DFT results

Crystal & Space group & Case & Method & Calculated energy band gap [eV] & measured \\
\hline
wurtzite CdTe & P63mc & (10-10) surface, 12.1 Å film & AM05 & 1.3 & CdTe (wurtzite, P63mc): band gap = 1.53 eV (nanostructure, micro-photoluminescence) \\
4H-elemental silver(0001) surface & P6$_{3}$/mmc & film 16.3 angstroms in thickness & LDA & 0.0 & bulk Ag (Fm-3m): band gap = 0 eV (a metal, no gap) \\
hafnium dioxide (HfO$_{2}$) & Pca2$_{1}$ & (100) surface, film 5.3 angstroms in thickness & HSE06@PBE & 5.9 & bulk HfO2 (phase not stated): band gap = 5.8 eV \\
lanthanum dodecaboride (LaB$_{12}$) & Fm$\bar{3}$m & - & WC & 0.0 & - \\